Computed values

PBEsol run on RuAu5 (space group Cmmm) finished: computed VBM–CBM gap = 0.00 eV
HSE06 run on SnZnS2 (space group P-3m1) (remark: doubtful: it includes the strain energy of another functional's geometry) finished: E_form = -0.39 eV per atom
revTPSS run on Y2RuSi (space group P4/mmm) finished: E_form = -0.48 eV per atom
PBEsol run on SrIrCoSi2 (space group I-4m2) finished: bulk resistivity × MFP, basal plane = 22.60 10⁻¹⁶ Ω m², c-axis resistivity–mean free path product = 14.48 10⁻¹⁶ Ω m², Hill-averaged Poisson ratio = 0.201, polycrystalline longitudinal elastic wave velocity v_l = 5.212 km s⁻¹, shear sound speed (polycrystalline) = 3.189 km s⁻¹, Debye temperature (elastic) = 410.2 K
PBEsol run on Pd4Mg3Al (space group I4/mmm) finished: E_form = -0.77 eV per atom
GFN1-xTB (tight binding) run on SnCSi6 (space group Cm) finished: shear sound speed (polycrystalline) = 3.505 km s⁻¹, Debye temperature (elastic) = 430.2 K
r2SCAN run on SrVNO2 (space group P4mm), at the lattice parameters of SrNbNO2 finished: average nearest-neighbor distance = 1.970 Å, average nearest-neighbor distance at the 5-coordinate V site = 1.930 Å
r2SCAN run on Nb5RuCN5 (space group P3m1) finished: E_form = -0.77 eV per atom
PET-OMat-S (machine-learned potential) run on ZnCd3SSe2Te (space group Cm), uniaxial strain ∥ [010]: +1% finished: volume per atom = 28.8 Å³/atom
r2SCAN run on fluorite-type barium bromide finished: volume per atom = 38.4 Å³/atom; vs expt.: BaBr2 (Pnma): volume = 33.90 Å³/atom (diffraction)
PET-OMat-S+D3(BJ) (machine-learned potential) run on Ga5AlN2P4 (space group P3m1), under biaxial strain of -0.8% in the (11-20) plane finished: volume per atom = 17.0 Å³/atom
TM run on Sn2Ge3SeTe4 (space group R3m), under biaxial strain of -0.8% in the (11-20) plane finished: computed VBM–CBM gap = 0.27 eV
PBEsol run on Ti3Ru3BP2 (space group P-62m) finished: lowest Γ-point phonon frequency excluding acoustic modes (imaginary reported as negative) = 132.3 cm^-1
SevenNet-l3i5 (machine-learned potential) run on CdPb2S3 (space group Immm), under biaxial strain of -1.6% in the (001) plane finished: volume per atom = 24.5 Å³/atom
PBEsol run on Sr2Ni3AuZn4 (space group Amm2) finished: shear sound speed (polycrystalline) = 1.879 km s⁻¹, Debye temperature (elastic) = 240.5 K
AM05 run on calcium diphosphate (space group C2/m) finished: lowest Γ-point phonon frequency excluding acoustic modes (imaginary reported as negative) = 43.21 cm^-1